DFT results

Crystal & Space group & Case & Functional & Remark & Result & lab value \\
\hline
PtReSe4 & #156 & pressure: 1.5 GPa & LDA & - & density of states within about 0.2 eV of the Fermi level 0.636 states/eV per atom; spin polarisation near the Fermi level 61.11 %; largest spin moment on one atom 0.617 μB & - \\
La2ScAlO6 & P-6m2 & - & PBEsol0 & - & calculated band gap 5.6 eV & - \\
Hf2NbVSi4 & #47 & - & PET-OMAD-S (machine-learned potential) & - & lowest optical phonon at the zone centre (negative if imaginary) -105.8 cm⁻¹ & - \\
GdRu2Ge2 & I4/mmm & - & PBEsol & - & net magnetic moment 1.4 μB/atom & saturation moment per atom 1.4 μB (in a saturating field, 2 K, vibrating-sample magnetometry) \\
HfNbN2 & P-6m2 & - & TPSS & doubtful: it includes the strain energy of another functional's geometry & formation energy -1.4 eV/atom & - \\
Mn3SO6 & #146 & - & PBEsol & doubtful & hole mass (harmonic mean over directions) 6.668 m_e & - \\
GeSi3 & #160 & +2% (0001) biaxial strain, out-of-plane dimension fixed & GW (G₀W₀@PBE) & - & calculated band gap 1.0 eV & - \\
TaNbW2 & #216 & pressure: 3 GPa & PBE & - & lowest optical phonon at the zone centre (negative if imaginary) 162.5 cm⁻¹ & - \\
hexagonal-diamond germanium & - & biaxially strained by +0.75% in the (0001) plane & PBEsol & - & lattice constant a 4.038 Å; lattice constant c 6.580 Å; density 5.193 g/cm³; mean distance to the nearest neighbour 2.469 Å; shortest distance from Ge to its first shell of neighbours 2.469 Å; longest distance from Ge to its first shell of neighbours 2.476 Å & Ge (P63/mmc): a = 3.986, c = 6.577 Å (nanostructure, synchrotron X-ray diffraction); unstrained Ge (diamond cubic, Fd-3m): density 5.323 g/cm³ (293 K) \\
NaLiSO & #156 & pressure: 10 GPa & PBEsol+D3 & - & volume 13 Å³/atom & - \\
Ga2AlBN4 & #8 & - & rev-vdW-DF2 & - & hole mass (harmonic mean over directions) 0.628 m_e & - \\
CdMgC2S6 & #148 & biaxially strained by +0.5% in the (0001) plane & r²SCAN & - & hole mass (harmonic mean over directions) 1.136 m_e; energy relative to the unstrained cell 0.317 meV/atom; mean in-plane stress, positive in tension 0.582 GPa & - \\
TiNbN2 & P-6m2 & +3% uniaxial strain along [0001] & optB88-vdW & - & density of states within about 0.2 eV of the Fermi level 0.456 states/eV per atom; mean Fermi velocity 3.395 10⁵ m/s; energy relative to the unstrained cell 15.86 meV/atom; uniaxial stress, positive in tension 16.63 GPa & - \\
Ge2N2O & #36 & - & PBEsol & - & volume 14 Å³/atom & volume 13.68 Å³/atom (diffraction) \\
GeWSe4 & #10 & - & vdW-DF & - & volume 26 Å³/atom & - \\
Ba2Bi2O5 & #14 & biaxially strained by +2.4% in the (001) plane & CHGNet 0.3.0 (machine-learned potential) & - & energy relative to the unstrained cell 4.557 meV/atom; mean in-plane stress, positive in tension 1.479 GPa & - \\
P2Se3 & - & sheet & HSEsol & - & calculated smallest direct gap 2.870 eV & - \\
strontium hafnate & #127 & - & PBEsol & - & energy relative to the Pnma structure 13.76 meV/atom & - \\
WMoNi3Al7 & #149 & - & MACE-MPA-0 (machine-learned potential) & - & shear modulus (Hill average) 55.43 GPa; Young's modulus (Hill average) 146.2 GPa; elastic constant C11 180.7 GPa; elastic constant C12 107.1 GPa; elastic constant C13 92.80 GPa; elastic constant C33 281.6 GPa & - \\
Pt2Sn & #194 & pressure: 10 GPa & PBEsol & - & calculated band gap 0.0 eV & - \\
VBC & P-6m2 & +2.4% biaxial strain in the (11-20) plane & r²SCAN & - & calculated band gap 0.0 eV & - \\
GaAlBSb3 & Cm & - & r²SCAN & doubtful: it includes the strain energy of another functional's geometry & formation energy 0.3 eV/atom & - \\
V2NiGaN & #123 & in the Mn2NiGaN lattice & r²SCAN & - & net magnetic moment 0.0 μB/atom & - \\
Y2Al5BN8 & #156 & - & PBE & - & volume 12 Å³/atom & - \\
SbAlPAs & #156 & - & PBE+D3(BJ) & doubtful: it includes the strain energy of another functional's geometry & formation energy 0.0 eV/atom & - \\
GeSi5N8 & #6 & biaxially strained by -1% in the (001) plane & PBEsol & - & volume 11 Å³/atom & - \\
In2BiSe4 & #126 & - & SevenNet-l3i5 (machine-learned potential) & - & elastic constant C44 7.54 GPa; Poisson's ratio (Hill average) 0.242; longitudinal speed of sound in a polycrystal 2.282 km/s; transverse speed of sound in a polycrystal 1.331 km/s; elastic Debye temperature 137.9 K & - \\
gamma'-molybdenum monocarbide & #194 & - & PET-MAD-S 1.6 (machine-learned potential) & - & volume 10 Å³/atom & - \\
AlB5N6 & #156 & +2% strain applied along the [1-100] axis & PBEsol & - & calculated band gap 3.3 eV & - \\
wurtzite magnesium telluride & - & biaxially strained by +1.5% in the (10-10) plane & RPBE & - & energy relative to the unstrained cell 2.321 meV/atom; mean in-plane stress, positive in tension 0.759 GPa & - \\
CuMg4P3 & #187 & pressure: 1 GPa & PBEsol & - & lattice constant a 4.465 Å; lattice constant c 8.405 Å; density 2.902 g/cm³; mean distance to the nearest neighbour 2.518 Å; mean distance from the Mg site to its first shell of neighbours 2.760 Å & - \\
Sb2STe2 & #160 & - & PBE+D3(BJ) & - & formation energy -0.2 eV/atom & - \\